- Hf₂O₃Se [Pnma, orthorhombic]: r²SCAN+rVV10 mean atomic volume 14.1 Å³/atom
- Ca₄O₃ [Pmm2, orthorhombic]: r2SCAN meta-GGA mean atomic volume 17.5 Å³/atom
- NiAl₂O₃(O₂) [C2/c, monoclinic]: r²SCAN+U mean atomic volume 8.9 Å³/atom
- Fe₂Ni₂Ir [P6₃/mmc, hexagonal]: r2SCAN meta-GGA mean atomic volume 12.2 Å³/atom
- WCu [P2/m, monoclinic]: r2SCAN meta-GGA mean atomic volume 13.8 Å³/atom
- ordered Cs₀.₂₅Na₁.₇₅S₅ [Pm, monoclinic]: HSE06 hybrid DFT mean atomic volume 25.4 Å³/atom
- BaMnNbO₅ [P1̄, triclinic]: r²SCAN+U mean atomic volume 13.5 Å³/atom
- SnSb₂O₇ [Pnna, orthorhombic]: r²SCAN+rVV10 mean atomic volume 11.6 Å³/atom
- Sr2MnOS3 [P1]: r2SCAN meta-GGA mean atomic volume 22.9 Å³/atom
- Ge₃S₅ [C2/m, monoclinic]: r²SCAN+rVV10 mean atomic volume 24.0 Å³/atom
- LaNiBi [P63/mmc]: r2SCAN meta-GGA mean atomic volume 25.0 Å³/atom
- antimony arsenide (SbAs) [Pbam, orthorhombic]: r²SCAN+rVV10 mean atomic volume 27.5 Å³/atom [lab value: SbAs (R-3m): volume 25.35 Å³/atom (diffraction)]
- Pd₅Te₄ [P2/c, monoclinic]: r²SCAN+rVV10 mean atomic volume 22.3 Å³/atom
- Cu₂ZnO₂ [Ibam, orthorhombic]: r2SCAN meta-GGA mean atomic volume 14.3 Å³/atom
- Ni₂CuC₂ [P3̄m1, trigonal]: r²SCAN+rVV10 mean atomic volume 10.4 Å³/atom
- HfTi₂Ni₉ [P6₃/mmc, hexagonal]: r2SCAN meta-GGA mean atomic volume 11.8 Å³/atom